Computed values

We ran r2SCAN+rVV10 on Bi2CdS4 (space group I-42d) and found that its volume is 26 A^3/atom. When potassium tetrafluorozincate (space group I4/mmm) is calculated with DFT-r2SCAN, the volume is 15 A^3/atom. Measurements on K2ZnF4 (I4/mmm) find a volume of 15.42 Å³/atom (diffraction). When La2FeO2S2 (space group Ibam) is calculated with DFT-r2SCAN, the volume is 20 A^3/atom. When Lu4Ir7Ge4Si2 (space group I4/mmm) is calculated with DFT-PBE, the volume is 17 A^3/atom. We ran r2SCAN+rVV10 on Zr2SBr2 (space group R-3m) and found that its volume is 23 A^3/atom. We ran DFT-PBE on CaC2O5 (space group Fdd2) and found that its volume is 12 A^3/atom. We ran r2SCAN+rVV10 on Li2CrTi2OF14 (space group I41/a) and found that its volume is 12 A^3/atom. We ran DFT-r2SCAN on Sc2CO (space group R-3m) and found that its volume is 12 A^3/atom. When L21 Rh2HfIn is calculated with DFT-r2SCAN, the volume is 17 A^3/atom. When LiFe(CN2)2 (space group Pnnm) is calculated with DFT-r2SCAN, the volume is 10 A^3/atom. We ran DFT-r2SCAN on Ba2CuReO6 (space group Fm-3m) and found that its volume is 14 A^3/atom. When Au2ZnAl (space group P4/mmm) is calculated with DFT-PBE, the volume is 19 A^3/atom. When Th2Re3Mn (space group P63/mmc) is calculated with DFT-r2SCAN, the volume is 20 A^3/atom. When CsHgCoF6 (space group I-4m2) is calculated with r2SCAN+U, the volume is 17 A^3/atom. We ran r2SCAN0 on lanthanum metaphosphate (space group C2221) and found that its volume is 14 A^3/atom. When it is measured, the volume is 13.90 Å³/atom (diffraction). When CrVAsO6 (space group C2) is calculated with DFT-r2SCAN, the volume is 10 A^3/atom. We ran DFT-PBE on spinel tin nitride (space group Fd-3m) and found that its volume is 14 A^3/atom. We ran r2SCAN+rVV10 on Cs2PdICl5 (space group I4mm) and found that its volume is 30 A^3/atom. When Li4FeNiSi6 (space group P-3m1) is calculated with DFT-r2SCAN, the volume is 13 A^3/atom. We ran DFT-r2SCAN on layered trirutile LiNbMoO6 and found that its volume is 11 A^3/atom. When NaTc2Te2I (space group Imm2) is calculated with r2SCAN+rVV10, the volume is 35 A^3/atom. When Na4SrP2 (space group R-3m) is calculated with LAK, the volume is 23 A^3/atom. When K2FeSiO4 (space group Pc) is calculated with r2SCAN+U, the volume is 15 A^3/atom. We ran DFT-r2SCAN on Ca4Ir7Ge6 (space group Im-3m) and found that its volume is 17 A^3/atom. When Cs3FeBr5 (space group I4/mcm) is calculated with r2SCAN+U, the volume is 40 A^3/atom. When Ba2BiNbO6 (space group Fm-3m) is calculated with DFT-r2SCAN, the volume is 16 A^3/atom. We ran DFT-PBE on TiNiGa (space group P-62m) and found that its volume is 14 A^3/atom. Experimentally, TiNiGa (P-62m) has a volume of 14.08 Å³/atom (diffraction). We ran DFT-r2SCAN on MgMn2P2 (space group I4/mmm) and found that its volume is 14 A^3/atom. When NiO (space group Fm-3m) is calculated with DFT-PBE, the volume is 9 A^3/atom. Experiment gives it a volume of 9.12 Å³/atom (diffraction). We ran DFT-r2SCAN on SrCdGe (space group P63/mmc) (without spin polarization) and found that its volume is 27 A^3/atom. When Bi2OCl2F2 (space group C2/m) is calculated with r2SCAN+rVV10, the volume is 19 A^3/atom. We ran DFT-r2SCAN on CsNaCu6S4 (space group C2/m) and found that its volume is 18 A^3/atom.